Computed values

At the an optimally tuned hybrid with spin-orbit coupling level, GaO<sub>6</sub>Y<sub>3</sub> [Cmc2<sub>1</sub>] shows a computed VBM–CBM gap of 6.31 eV. When it is measured, the band gap is 5.49 eV (powder, UV-visible absorption). At the an optimally tuned hybrid with spin-orbit coupling level, BaHIS [P6<sub>3</sub>mc] shows a computed VBM–CBM gap of 5.94 eV. At the r²SCAN+rVV10 level, CGeSc<sub>3</sub> [Pm-3m] shows a computed VBM–CBM gap of 0.00 eV. According to G0W0 with spin-orbit coupling, O<sub>8</sub>PbSi<sub>3</sub> [P3<sub>2</sub>21] has a computed VBM–CBM gap of 5.04 eV. At the HSE06 level, half-Heusler BiLiMg shows a computed VBM–CBM gap of 1.12 eV. In experiments on it, the band gap is 0.4 eV (antifluorite type). According to HSE06, Ba2YInSe5 [Cmc21] has a computed VBM–CBM gap of 2.07 eV. In experiments on it, the band gap is 2.31 eV (powder, diffuse reflectance). According to HSE06, lithium persulfide [P4<sub>2</sub>/mnm] has a computed VBM–CBM gap of 2.84 eV. According to DD-RSH-CAM with spin-orbit coupling, wurtzite-stannite copper cadmium germanium sulfide has a computed VBM–CBM gap of 2.21 eV. In the lab, Cu2CdGeS4 (Pmn21) shows a band gap of 2.05 eV (orthorhombic). At the HSE06 level, BiIn<sub>3</sub>Te<sub>2</sub> [P3m1] (remark: without spin-orbit coupling) shows a computed VBM–CBM gap of 0.07 eV. According to r²SCAN+U, O<sub>6</sub>TaV<sub>2</sub> [P1] has a computed VBM–CBM gap of 1.15 eV. According to r2SCAN, Na<sub>4</sub>Tl [I4/m] has a computed VBM–CBM gap of 0.00 eV. According to r²SCANh, Aurivillius-phase Bi<sub>2</sub>O<sub>9</sub>W<sub>2</sub> [Pbcn] has a computed VBM–CBM gap of 3.57 eV. Measurements on Bi2O9W2 (aurivillius-like) find a band gap of 3.0 eV. According to r2SCAN, Ag<sub>2</sub>Ca<sub>3</sub>Ge [P-3m1] has a computed VBM–CBM gap of 0.00 eV. According to r2SCAN, C<sub>4</sub>Ti<sub>3</sub>V [R-3m] has a computed VBM–CBM gap of 0.00 eV. According to HSE06+D3, InGa2Sb3 [Cc] has a computed VBM–CBM gap of 0.89 eV. According to HSE06, gadolinium scandium oxide [P6<sub>3</sub>cm] has a computed VBM–CBM gap of 4.82 eV.